With r²SCAN, we obtain for Hf₂TiO₆ [P4₂/mnm, No. 136] an atomic volume of 11.8 Å³/atom. Calculations on Hᵢ in K₂AgSb [Cmcm, No. 63] with the study of a defect (r2SCAN, against HSE06's band edges) yield a formation energy of the defect with the Fermi level at mid-gap, under growth conditions that favour it of 1.45 eV. Calculations on HfTaB₃ [Cmcm, No. 63] with r²SCAN yield an E_form of -0.99 eV atom⁻¹. With r2SCAN+rVV10, we obtain for Mg₃VS₄ [R3̄m, No. 166] a net magnetization of 0.00 μB/atom. Calculations on MgWO₄·H₂O [P1̄, No. 2] with r²SCAN yield a modulus of rigidity of 31 GPa and a Young's modulus of 80 GPa. With HSE06, we obtain for SrCa₃CdO₅ [Immm, No. 71] a calculated band-gap energy of 2.72 eV. Calculations on AlO(OH) [I4/m, No. 87] with HSE06 yield a calculated minimum vertical gap between the valence and conduction bands of 4.13 eV. Calculations on ScNiC₂ [P4/nmm, No. 129] with r²SCAN yield an atomic volume of 10.2 Å³/atom. Calculations on Pt₄AlSn₃Te₄ [P1, No. 1] with r2SCAN+rVV10 yield a net magnetization of 0.00 μB/atom. With r²SCAN, we obtain for L21 TiMnCo₂ a theoretical density of 7.33 g/cm3, a formation energy ΔEcp relative to the most competing phases of -27 meV per atom, a cohesive energy of 4.72 eV atom⁻¹ and a N(EF) of 0.36 per eV per atom. With r2SCAN+rVV10, we obtain for Rb₂TlPt₃Ir₃B₇N₇Te₁₂ [P3, No. 143] an E_form of -0.81 eV atom⁻¹. Calculations on Mg3W4Se8Br6 [P312] with r2SCAN+rVV10 yield an E_form of -1.06 eV atom⁻¹. With HSE06, we obtain for Ag2Nb3Se6 [Pbcn] a calculated band-gap energy of 0.00 eV. With r²SCAN, we obtain for Zr₃C₂Sb₂ [R3̄m, No. 166] a modulus of rigidity of 30 GPa and a Young's modulus of 76 GPa. Calculations on LiCoP₂O₇ [P2₁, No. 4] with r2SCAN+U yield an E_form of -2.22 eV atom⁻¹. Calculations on V_O⁰ in CuSc₃O₆ [R3, No. 146] with r²SCAN yield a ΔM_tot per vacancy of -2 μB. With r2SCAN+rVV10, we obtain for CuPSe₂ [Pbcn, No. 60] a theoretical density of 4.88 g/cm3, a formation energy ΔEcp relative to the most competing phases of -40 meV per atom and a cohesive energy of 3.46 eV atom⁻¹. With r2SCAN+D4, we obtain for Pr₇O₈Te₂ [I4mm, No. 107] an E_exf of 43.7 meV/Å² and an exfoliation energy E_exf (dispersion term omitted) of 38.2 meV/Å². Calculations on MgTa₂O₆ [C2/m, No. 12] with HSE06 yield an atomic volume of 12.4 Å³/atom. When MgTa2O6 (P42/mnm) is measured, the volume is 11.38 Å³/atom (diffraction). Calculations on PbPd₇BrF₁₅ [R3, No. 146] with r2SCAN0 yield a calculated band-gap energy of 3.80 eV. Calculations on CsNb₁₄V₉Mo₂Cr₁₂Si₆Te₂ [P6̄m2, No. 187] with r²SCAN yield a theoretical density of 7.11 g/cm3, a cohesive energy of 4.97 eV atom⁻¹ and a N(EF) of 0.531 per eV per atom. With r²SCAN, we obtain for BaP₁₀ [Cmc2₁, No. 36] a modulus of rigidity of 21 GPa and a Young's modulus of 51 GPa. Calculations on Sr₂PbSnTe₄ [R3̄m, No. 166] with r²SCAN yield a modulus of rigidity of 23 GPa and a Young's modulus of 57 GPa. With r²SCAN, we obtain for V_Mg⁰ in MgHfIr₂ [Fm3̄m, No. 225] (at the Mg-rich extreme) an energy of formation of 2.94 eV.